First-principles data

* Sr2HfZrP4 [P2/m], P2/m order with 46% unlike pairs: DFT-r2SCAN volume 23 Å³ per atom
* InGeBi [Pnma]: MACE-MPA-0 (machine-learned potential) volume 27 Å³ per atom
* Hf2SnS5Se [P3m1]: HSE06+D3 volume 23 Å³ per atom
* Sc2Co4SnGe [P4/nmm]: r²SCAN+rVV10 volume 14 Å³ per atom
* Zr3Pd2Si3 [Cmcm, orthorhombic]: DFT-r2SCAN volume 17 Å³ per atom
* Mn2Mo3Pt2Ni3 [P4/mmm, tetragonal], biaxially strained by +2% in the (110) plane: DFT-r2SCAN (remark: doubtful) volume 14 Å³ per atom
* K2SrZn2Se3S [P-1, triclinic]: SevenNet-0 (machine-learned potential) volume 29 Å³ per atom
* Sn3Ge2Si [P3m1, trigonal], biaxially strained by +1.5% in the (0001) plane: MACE-MPA-0 (machine-learned potential) volume 29 Å³ per atom
* C18H12N4 [P-1, triclinic]: r²SCAN+rVV10 volume 10 Å³ per atom [expt.: volume = 11.19 Å³/atom (295 K, diffraction)]
* PdNiCuIn [Pmmm]: DFT-PBEsol volume 14 Å³ per atom
* V2Cr3 [I4/mmm, tetragonal], biaxially strained by -3% in the (001) plane: DFT-r2SCAN volume 11 Å³ per atom
* ordered Mg0.25Cd0.25Zn0.25Hg0.25Te [Pmm2, orthorhombic], +1% uniaxial deformation along [010]: PET-MAD-S 1.6 (machine-learned potential) volume 33 Å³ per atom
* Sn2VSe5Te [P3m1, trigonal]: r²SCAN+rVV10 volume 25 Å³ per atom
* C4H6I2N2Zn [Cmcm]: MACE-MPA-0+D3(BJ) (machine-learned potential) volume 17 Å³ per atom [expt.: volume = 17.37 Å³/atom (220 K, diffraction)]
* TiPdAu [I4mm], -2% uniaxial strain along [110]: SOGGA volume 15 Å³ per atom
* ordered BeAl0.5Ga0.5SiP3 [P1, triclinic]: MACE-MPA-0 (machine-learned potential) volume 18 Å³ per atom
* Ag2Ge4O9 [Pca2_1, orthorhombic]: DFT-r2SCAN volume 12 Å³ per atom
* FeSi2 [Cmce], +1.5% biaxial strain in the (100) plane: DFT-r2SCAN volume 13 Å³ per atom [expt.: unstrained FeSi2 (Cmce): volume = 12.54 Å³/atom (diffraction)]
* FeRhCo2 [P4/mmm, tetragonal]: DFT-r2SCAN volume 12 Å³ per atom
* C10H24Cu2N4O8 [P-1, triclinic], at a pressure of 2 GPa: rVV10 (remark: not the ground state; doubtful) volume 8 Å³ per atom [expt.: C10H24Cu2N4O8 (P-1) at ambient pressure: volume = 8.57 Å³/atom (123 K, diffraction)]
* HfTi2C2 [P3m1], at 5 GPa: PET-OMat-S (machine-learned potential) volume 13 Å³ per atom
* Mn5Ga2Pb [I-4m2]: PET-OMat-S (machine-learned potential) (remark: not the ground state) volume 15 Å³ per atom
* LaIrSbO6 [P-31m]: MACE-MPA-0 (machine-learned potential) volume 14 Å³ per atom
* Nb6FePd [Pm-3]: DFT-HSE06 volume 16 Å³ per atom
* W3Se4STe [Cm, monoclinic]: DFT (LDA) volume 20 Å³ per atom
* Al3Ga3S6TeSe2 [Cm, monoclinic]: DFT-r2SCAN volume 24 Å³ per atom
* PtPd2Al [Fmmm, orthorhombic], +2% uniaxial deformation along [100]: DFT-PBEsol volume 14 Å³ per atom
* Ga3BPAs2Sb [P1, triclinic]: DFT-r2SCAN volume 21 Å³ per atom
* Ba3Sc2HfO9 [P-3m1, trigonal]: DFT-PBEsol volume 14 Å³ per atom
* C12H12S4 [P2_1/c, monoclinic], at a pressure of 2 GPa: rVV10 volume 9 Å³ per atom [expt.: C12H12S4 (P21/c) at ambient pressure: volume = 10.66 Å³/atom (296 K, diffraction)]
* H2Cd2O3 [P-3m1]: rev-vdW-DF2 volume 11 Å³ per atom
* ilmenite-type zinc metagermanate [R-3, rhombohedral]: DFT-PBEsol volume 10 Å³ per atom